formula	space group	system	method	remark	result	expt.
Bi2FeAlO6	#12	-	HSE03	doubtful: the k-mesh, or the interpolation on it, may be too coarse	net magnetization 0.2 Bohr magnetons per atom	-
ordered TiS0.5Se1.5	#164	P-3m1 order with 25% unlike pairs	PBE+D3(BJ)	-	computed band gap 0.0 eV	-
In2AlNAs2	#44	-	PET-MAD-S 1.6 (machine-learned potential)	-	cell volume per atom 21 Å³/atom	-
ordered Mg0.5Zn0.5O	#187	-1.5% biaxial strain in the (10-10) plane	HSE06@PBE	-	computed Eg (direct) 3.854 eV	Mg0.5Zn0.5O (alloy, P63mc): band gap 4.5 eV (film)
ordered In2.5Al0.5N2P	#8	+2.4% uniaxial strain along [100]	PBE	-	cell volume per atom 18 Å³/atom	-
HgS	P63mc	+2.25% biaxial strain in the (0001) plane	PBEsol	-	frequency of the lowest Γ-point optical mode (negative values denote imaginary frequencies) 21.47 cm⁻¹	-
hexagonal-diamond Ge	P63/mmc	at 1.5 GPa	r2SCAN	-	frequency of the lowest Γ-point optical mode (negative values denote imaginary frequencies) 53.84 cm⁻¹	-
AuAs3	#123	-	rSCAN	doubtful	density of states within about 0.2 eV of the Fermi energy 0.407 states/eV per atom; average Fermi velocity 11.55 10⁵ m/s	-